Simulation summary

DFT-HSE06 gives intermetallic VAu$_{3}$ (I4/mmm) (remark: not the ground state) an enthalpy of formation of -0.2 eV/atom.
r²SCAN+rVV10 predicts that epsilon-MoO$_{3}$ (+1.5% biaxial strain parallel to (001)) has a volume per atom of 12 Å³ per atom. Experimentally, unstrained MoO3 (Pnma) has a volume of 12.69 Å³/atom (diffraction).
PET-OMAD-S (machine-learned potential) predicts that ordered In$_{0.5}$Al$_{0.5}$S (C2/m) has a Voigt–Reuss–Hill shear modulus of 15.60 GPa, a Hill-averaged Young's modulus of 38.99 GPa, a Poisson's ratio (Hill) of 0.249, a polycrystalline longitudinal elastic wave velocity v$_{l}$ of 3.678 km/s, a v$_{t}$ (polycrystal) of 2.125 km/s and a Debye temperature from elastic wave velocities of 241.0 K.
DFT-r2SCAN gives intermetallic CoW (Pm$\bar{3}$m) (remark: not the ground state) a ρ$_{calc}$ of 14.94 g/cm^3, a mean distance to the closest neighbouring atom of 2.597 angstrom, a unit-cell edge length a of 2.999 angstrom and a mean bond length between the W site and its 8 nearest neighbours of 2.597 angstrom.
HISS gives intermetallic Mg$_{6}$NiPtPd$_{4}$ (I4/mmm) a volume per atom of 15 Å³ per atom.
DFT-HSE06 gives BeCdSn$_{2}$SbAs$_{3}$ (Cm) (-2.4% biaxial strain parallel to (001)) (remark: doubtful: the gap is so narrow that the bands may be crossed or inverted) a calculated bandgap of 0.1 eV.
DFT-r2SCAN predicts that lithium tin arsenide (LiSnAs) (R$\bar{3}$m) has a unit-cell edge length a of 4.215 angstrom, a length of lattice vector c of 26.06 angstrom, a ρ$_{calc}$ of 4.984 g/cm^3, a mean distance to the closest neighbouring atom of 2.684 angstrom, a shortest bond length from Li to its first coordination sphere of 2.623 angstrom and a largest Li–ligand distance in the first coordination shell of 2.961 angstrom.
SevenNet-l3i5 (machine-learned potential) gives InAl4P3As2 (Imm2) an enthalpy of formation of -0.5 eV/atom.
HISS predicts that ordered Mo$_{0.5}$W$_{0.5}$S$_{3}$ (C2/m) has a v$_{t}$ (polycrystal) of 3.386 km/s and a Debye temperature from elastic wave velocities of 420.1 K.
DFT-r2SCAN gives potassium rhodium sulfide (KRhS$_{2}$) (P$\bar{3}$m1) an enthalpy of formation of -0.9 eV/atom.
HISS predicts that CaInSiH (P3m1) (fixed CaInGeH cell) has a calculated minimum direct band gap of 1.895 eV.
DFT (LDA) predicts that intermetallic RbKAuBi (P2$_{1}$/m) has a calculated minimum direct band gap of 0.820 eV.
BEEF-vdW predicts that intermetallic Sr$_{2}$PtAl (R3m) (ε_[11$\bar{2}$0] = +1%, uniaxial) has an electronic density of states near the Fermi level (within about 0.2 eV) of 0.852 states/eV per atom, an average band velocity magnitude at E$_{F}$ of 4.073 10⁵ m/s, an E$_{strain}$ of 0.341 meV/atom and a uniaxial stress σ (positive in tension) of 0.267 GPa.
vdW-DF3-opt2 gives HgCd$_{4}$Se$_{4}$Te (Imm2) a calculated bandgap of 0.0 eV.
DFT-HSE06 predicts that sodium molybdenum thallium fluoride (NaMoTl$_{2}$F$_{6}$) (Fm$\bar{3}$m) (+2% biaxial strain parallel to (111)) (remark: without LO-TO splitting) has a maximum zone-center phonon frequency (no LO-TO splitting) of 517 cm⁻¹.
GFN1-xTB (tight binding) gives indium gallium aluminum phosphide (In$_{2}$Ga$_{2}$AlP$_{5}$) (Imm2) a volume per atom of 23 Å³ per atom.
DFT-r2SCAN gives PtNiCu2 (P4/mmm) a volume per atom of 12 Å³ per atom.
DFT-HSE06 predicts that hafnium zirconium platinum sulfide (Hf$_{2}$ZrPtS$_{8}$) (C2/m) has a calculated minimum direct band gap of 1.600 eV and a hole eff. mass (directional harmonic avg.) of 0.634 m0.
DFT-r2SCAN gives Ga2Sb (P63/mmc) (+2.4% uniaxial strain along [0001]) a mean transverse strain ε$_{trans}$ of -0.537 %.
DFT (LDA) gives KAsTe$_{2}$ (R3m) a hole eff. mass (directional harmonic avg.) of 0.709 m0.
DFT-r2SCAN predicts that intermetallic Sc$_{3}$Ag$_{2}$ (P$\bar{3}$m1) has a ρ$_{calc}$ of 5.178 g/cm^3, a mean distance to the closest neighbouring atom of 2.878 angstrom, a unit-cell edge length a of 4.725 angstrom, a length of lattice vector c of 5.815 angstrom and a mean bond length between the Ag site and its 11 nearest neighbours of 3.001 angstrom.
MACE-MPA-0 (machine-learned potential) predicts that copper aluminum fluoride (CuAlF$_{5}$) (Immm) has a volume per atom of 12 Å³ per atom.
SevenNet-0 (machine-learned potential) gives MnPt5 (Cmmm) a bulk modulus B of 204 GPa.
SevenNet-l3i5 (machine-learned potential) predicts that SiN2 (Pa-3) (+2% uniaxial strain along [111]) has an E$_{strain}$ of 5.880 meV/atom and a uniaxial stress σ (positive in tension) of 12.51 GPa.